Calculations on rock-salt SrS (Fm-3m) (+3% uniaxial strain along [001]) with WC (remark: doubtful) yield a CBM effective mass of 0.40 m_0.
With optB88-vdW, we obtain for HfNiSn half-Heusler (-3% uniaxial strain along [111]) (remark: without LO-TO splitting) a highest-frequency Γ mode without LO–TO splitting of 219 cm^-1.
With PET-MAD-S 1.6 (machine-learned potential), we obtain for In2CuSn (P21/m) a min. optical phonon freq. at Γ (imag. as negative) of 36.05 cm^-1.
Calculations on TiMo2NbS8 (P3m1) (-2% uniaxial strain along [1-100]) with r2SCAN+rVV10 yield an average DOS within approximately ±0.4 eV of the Fermi level of 0.268 states/eV per atom.
Calculations on SrSe2 (I4/mmm) with GGA-PBEsol yield a CBM effective mass of 0.37 m_0.
With WC+SOC, we obtain for 4H-Au (P63/mmc) an average DOS within approximately ±0.2 eV of the Fermi level of 0.309 states/eV per atom.
With PET-OMat-S (machine-learned potential), we obtain for Ag2Se (Fm-3m) an elastic stiffness constant C11 of 58.67 GPa, an elastic stiffness constant C12 of 60.92 GPa and an elastic stiffness constant C44 of 2.31 GPa.
Calculations on beta-Si3N4 (-2% biaxial strain in the (10-10) plane) with GGA-PBE yield a calculated Eg of 4.48 eV. When unstrained Si3N4 (γ, spinel, Fd-3m) is measured, the band gap is 5.05 eV.
With GGA-PBEsol, we obtain for GeSi2Sb4 (P21/m) a heat of formation of 0.35 eV atom⁻¹.
With GGA-PBEsol, we obtain for MgAgZnSb (F-43m) a V/N of 19.8 Å3/atom.
With PET-OMat-S (machine-learned potential), we obtain for Ni3AuCu2Sn2 (Pm) (+1.2% biaxial strain in the (001) plane) a strain energy per atom of 1.910 meV/atom and a mean in-plane stress σ∥ (positive = tensile) of 1.815 GPa.
With Stillinger-Weber (force field), we obtain for Cd2Hg5Se7 (R3m) an elastic stiffness constant C44 of 19.67 GPa, a Poisson's ratio (Voigt–Reuss–Hill average) of 0.316, a speed of sound (longitudinal, polycrystalline) of 3.286 km/s, a transverse wave speed cT in a polycrystalline solid of 1.706 km/s and an elastic Debye temperature θD of 187.1 K.
Calculations on TiNbO4 (P-4m2) with GGA-PBE yield a total magnetic moment per atom of 0.16 μ_B/atom.
Calculations on YLuSi2O7 (C2) (on the lattice of LuScSi2O7) with HSE03 yield a calculated Eg of 6.60 eV.
With r2SCAN+rVV10, we obtain for CuZn (R-3m) an average DOS within approximately ±0.2 eV of the Fermi level of 0.259 states/eV per atom and a mean Fermi velocity ⟨vF⟩ of 12.10 10⁵ m/s.
With PBE0@PBE, we obtain for K2SbNbO6 (Pm) (+1.5% shear strain between [100] and [010]) a calculated Eg of 3.22 eV.
With GGA-PBE, we obtain for GeSiO4 (C2221) (on the lattice of SnSiO4) a hole eff. mass (directional harmonic avg.) of 2.282 m_0 and a highest Γ-point phonon frequency of the simulation cell of 1098 cm^-1.
Calculations on InGa3Se4 (Cm) with optB88-vdW yield a hole eff. mass (directional harmonic avg.) of 0.197 m_0.
With GGA-PBEsol, we obtain for fluorite-type PtAl2 (Fm-3m) a heat of formation of -0.85 eV atom⁻¹. As measured, PtAl2 (Fm-3m) has a formation enthalpy of -252 kJ/mol, or -0.8706 eV/atom (quoted from the de Boer and Pretorius compilations).
Calculations on Fe2Co2BC (Pm) (+3% uniaxial strain along [100]) with GGA-PBEsol yield a V/N of 9.3 Å3/atom.
Calculations on RhCoPtAl3 (P4mm) with vdW-DF2 yield an average DOS within approximately ±0.2 eV of the Fermi level of 0.390 states/eV per atom, a near-EF spin polarization of 23.14 % and a largest atomic spin magnetic moment of 0.739 Bohr magnetons.
With GGA-PBEsol, we obtain for Fe2PtNi (Cmmm) (-3% biaxial strain in the (010) plane) a lattice constant a of 4.971 Å, a unit-cell edge length b of 7.519 Å, a unit-cell edge length c of 2.530 Å, a theoretical density of 12.84 g/cc, a mean distance to the closest neighbouring atom of 2.486 Å and a smallest first-neighbour distance of iron of 2.486 Å.
With PET-OMAD-S+D3(BJ) (machine-learned potential), we obtain for NaGaTe2 (I4/mcm) an elastic stiffness constant C44 of 16.27 GPa and a Poisson's ratio (Voigt–Reuss–Hill average) of 0.296.
Calculations on SnWO5 (Pm) with GGA-PBEsol yield a lattice constant a of 3.794 Å, a unit-cell edge length b of 3.778 Å, a unit-cell edge length c of 6.730 Å, a theoretical density of 6.650 g/cc, a mean distance to the closest neighbouring atom of 1.898 Å and an angle between the a and c axes of the conventional cell of 98.01 deg.
Calculations on GaAl4Sb5 (Imm2) (-2.25% biaxial strain in the (010) plane) with GGA-PBEsol yield a V/N of 28.3 Å3/atom.
Calculations on Ga5P3As2 (R3m) with PET-MAD-S 1.6 (machine-learned potential) (remark: without LO-TO splitting) yield a highest-frequency Γ mode without LO–TO splitting of 373 cm^-1.
With GGA-PBEsol, we obtain for Gd2CuO4 (I4/mmm) (-1% uniaxial strain along [110]) a ⟨ε⊥⟩ of 0.232 %.
Calculations on LiSc2Ga2 (P4/mbm) (+2.4% biaxial strain in the (100) plane) with GGA-PBE yield a strain energy per atom of 6.906 meV/atom and a mean in-plane stress σ∥ (positive = tensile) of 2.369 GPa.
With GGA-PBE, we obtain for orthorhombic NaOH (+3.6% shear strain between [100] and [010]) a CBM effective mass of 0.49 m_0.
With MACE-MPA-0 (machine-learned potential), we obtain for InGaAlN3 (Cm) (Cm order with 57% unlike pairs) a V/N of 12.5 Å3/atom.
With PW91, we obtain for a freestanding sheet of CoCl2 (-1.5% uniaxial strain along a shortest lattice vector) a total magnetic moment per atom of 1.00 μ_B/atom.
Calculations on zincblende CdS (+0.75% biaxial strain in the (111) plane) with r2SCAN+D3(BJ)-ATM yield an average high-frequency dielectric constant of 5.489 and an orientationally averaged refractive index in the long-wavelength limit of 2.343. When unstrained CdS (hawleyite, F-43m) is measured, the refractive index is 2.5 (at 589 nm). When unstrained CdS (zincblende, F-43m) is measured, the electronic permittivity is 5.27.